LaPbSbO6 [P312] by PBEsol -> volume per atom 15 Å3/atom
Cd4Zn4S7Se [P3m1] by r2SCAN+SOC -> volume per atom 23 Å3/atom
SrAgIn2Ge [I4mm] by HSE06 -> volume per atom 25 Å3/atom
Li3Tl [Fm-3m], ε_biax = -0.5% in the (111) plane by SCAN -> volume per atom 18 Å3/atom [observed: unstrained Li3Tl (Fm-3m): volume 18.55 Å³/atom (diffraction)]
MoIr3 [P63/mmc] by r²SCAN -> volume per atom 14 Å3/atom [observed: volume 14.29 Å³/atom (diffraction)]
TiCu2Ga [P63/mmc] by r2SCAN+SOC -> volume per atom 14 Å3/atom
Pd2Au [Immm] by r2SCAN+SOC -> volume per atom 16 Å3/atom
Mg2C3 [Pnnm], ε_biax = -2.4% in the (001) plane by r2SCAN+rVV10 -> volume per atom 12 Å3/atom
V3Pd2 [I4/mmm] by PET-MAD-S 1.6 (machine-learned potential) -> volume per atom 14 Å3/atom
Ba2Cd4P2SbAs [I4mm] by PBEsol -> volume per atom 30 Å3/atom
CaZr2Ir2 [Fmmm] by PBEsol -> volume per atom 22 Å3/atom
CsAgTe [P63/mmc] by r²SCAN -> volume per atom 38 Å3/atom
TiRu3C2N2 [I4/mmm] by PET-MAD-S 1.6 (machine-learned potential) -> volume per atom 10 Å3/atom
CaMg2Ag2 [I4/mmm] by HSE06 -> volume per atom 24 Å3/atom
La4Ga4O4Se3S5 [Pm] by PBEsol -> volume per atom 19 Å3/atom
Cu3Zn [P-6m2] by PBEsol -> volume per atom 12 Å3/atom